Calculated properties

compound & space group & case & theory & average volume per atom [Å³/atom] & measured \\
\hline
FeCuC & R-3m & - & r²SCAN & 12 & - \\
Cs$_{2}$HgS$_{2}$ & I4/mmm & - & r2SCAN+rVV10 & 42 & - \\
In$_{2}$WO$_{5}$ & P2$_{1}$/c & - & r²SCAN & 14 & - \\
AgHg6InSi4O4F24 & P1 & - & r²SCAN & 12 & - \\
Tc₃ScCu₃PrO₁₂ & R-3 & - & r2SCAN+U+rVV10 & 11 & - \\
Cr$_{3}$Si$_{4}$O$_{12}$ & C2 & - & r2SCAN+U+rVV10 & 11 & - \\
In$_{3}$B$_{4}$ & C2/m & - & r²SCAN & 16 & - \\
NbV3O4 & P4mm & - & HSE & 10 & - \\
Na2Cd3Se2S4 & C2 & - & r2SCAN+rVV10 & 24 & - \\
Nb$_{2}$HgZn$_{2}$Al$_{2}$Si$_{2}$ & Amm2 & - & r²SCAN & 16 & - \\
SrCuAs & P63/mmc & - & r2SCAN+U & 22 & - \\
NiScGa2S5 & R3m & - & r2SCAN+rVV10 & 20 & - \\
Ba$_{2}$ScCrN$_{4}$ & P-1 & - & r²SCAN & 17 & - \\
AgSi$_{3}$As$_{5}$ & P2/c & - & r2SCAN+rVV10 & 22 & - \\
Ir2O3 & Pm & - & r²SCAN & 11 & - \\
AsTe3 & Ia-3d & - & r2SCAN+rVV10 & 28 & - \\
CaMn2Co5 & R3m & - & r²SCAN & 16 & - \\
B₂CuTa₂ & Pmmn & - & r²SCAN & 11 & - \\
elemental gallium & P4$_{2}$2$_{1}$2 & NM calculation & r²SCAN & 20 & Ga (Cmcm): volume = 18.63 Å³/atom (220 K, diffraction) \\
InNbRuS5 & P1 & - & r2SCAN+rVV10 & 20 & - \\
bismuth sulphide & R-3m & NM calculation & r2SCAN+rVV10 & 26 & Bi2S3 (Pnma): volume = 24.91 Å³/atom (diffraction) \\
silver gallate & I-42d & - & r2SCANh & 13 & AgGaO2 (Pna21): volume = 13.59 Å³/atom (293 K, diffraction) \\
La$_{2}$Co$_{2}$Ru & C2/m & - & r²SCAN & 22 & - \\
Ti2MnIr & P4/mmm & - & r²SCAN & 14 & - \\
HfMoO$_{5}$ & P2$_{1}$/c & NM calculation & r2SCAN+rVV10 & 12 & - \\
Nb$_{2}$MoO$_{6}$ & Pbcn & - & r²SCAN & 11 & - \\
AlHf$_{2}$O$_{3}$ & P1 & - & r²SCAN & 13 & - \\
CaY$_{2}$O$_{4}$ & Fd-3m & - & r2SCANh & 16 & - \\
Cr$_{2}$SnSe$_{5}$ & C2/m & - & r2SCAN+rVV10 & 23 & - \\
MgFe$_{2}$Al$_{2}$HfV$_{2}$O$_{12}$ & P1 & - & r2SCAN+U & 10 & - \\
LaBiRuO$_{5}$ & P-1 & NM calculation & r2SCAN+rVV10 & 14 & - \\
Fe3C4H6S3 & C2/m & - & GGA-PBEsol & 12 & - \\